We ran GGA-PBEsol on K2PtBr4 (P4/mmm) (+2% biaxial strain in the (001) plane) (remark: without LO-TO splitting) and found that its highest-frequency Γ mode without LO–TO splitting is 233 cm^-1. Experimentally, unstrained K2PtBr4 (P4/mmm) has a highest zone-centre phonon of 232 cm⁻¹ (powder, far-infrared transmission).
When hexagonal La2O3 (P-3m1) is calculated with GGA-PBEsol (remark: without LO-TO splitting), the highest-frequency Γ mode without LO–TO splitting is 439 cm^-1. As measured, it has a highest zone-centre phonon of 408 cm⁻¹ (single crystal, Raman spectroscopy).
When Al2NP (R3m) is calculated with PET-MAD-S 1.6+D3(BJ) (machine-learned potential) (remark: without LO-TO splitting), the highest-frequency Γ mode without LO–TO splitting is 683 cm^-1.
When TaP (I41md) is calculated with PET-OMAD-S (machine-learned potential) (remark: without LO-TO splitting), the highest-frequency Γ mode without LO–TO splitting is 395 cm^-1. When TaP (I41md) is measured, the highest zone-centre phonon is 411 cm⁻¹ (single crystal, Raman at room temperature).
When rock-salt HNa is calculated with GGA-PBE (remark: without LO-TO splitting), the highest-frequency Γ mode without LO–TO splitting is 492 cm^-1. Experiment gives it a highest zone-centre phonon of 500.3 cm⁻¹ (powder, zone-centre TO phonon).
We ran GGA-PBEsol on O4SnZr (I41/amd) (remark: without LO-TO splitting) and found that its highest-frequency Γ mode without LO–TO splitting is 822 cm^-1.
When fluorite-type H2La (Fm-3m) (biaxially strained by +0.5% in the (001) plane) is calculated with GGA-PBEsol (remark: without LO-TO splitting), the highest-frequency Γ mode without LO–TO splitting is 958 cm^-1.
We ran SevenNet-l3i5 (machine-learned potential) on Al5Ni (P4/mmm) (remark: without LO-TO splitting) and found that its highest-frequency Γ mode without LO–TO splitting is 328 cm^-1.
We ran PET-OMAD-S (machine-learned potential) on As2CaCd2 (P-3m1) (remark: without LO-TO splitting) and found that its highest-frequency Γ mode without LO–TO splitting is 188 cm^-1.
We ran GGA-PBEsol on marcasite P2Ru (remark: without LO-TO splitting) and found that its highest-frequency Γ mode without LO–TO splitting is 509 cm^-1.
When fluorite-type Cl2Sr (Fm-3m) (biaxially strained by +3% in the (001) plane) is calculated with DFT-LDA (remark: without LO-TO splitting), the highest-frequency Γ mode without LO–TO splitting is 202 cm^-1.
We ran GGA-PBEsol on Al3As2N (I-4m2) (remark: without LO-TO splitting) and found that its highest-frequency Γ mode without LO–TO splitting is 486 cm^-1.